Calculated properties

formula	symmetry	case	method	remark	result	expt.
Pb2SeTe	Pmm2, orthorhombic	+2.4% axial strain in the [010] direction	DFT-LDA	doubtful: the gap is so narrow that the bands may be crossed or inverted	calculated band gap 0.03 eV	unstrained PbSe0.5Te0.5 (alloy, Fm-3m): band gap 0.3 eV (300 K, optical gap)
Cs2Ag3H5	C2/m, monoclinic	-	GGA-PBEsol	-	electron effective mass 0.88 m_e	-
Zr3SnO	Pm-3m, cubic	-	HSE06 hybrid DFT	-	formation energy -1.21 eV/atom	-
Na2BrF	P4/mmm, tetragonal	-	GGA-PBEsol	doubtful: the cell and its end members may not have kept one structure	energy of mixing from NaF and NaBr in the Fm-3m structure 205.3 meV/atom	-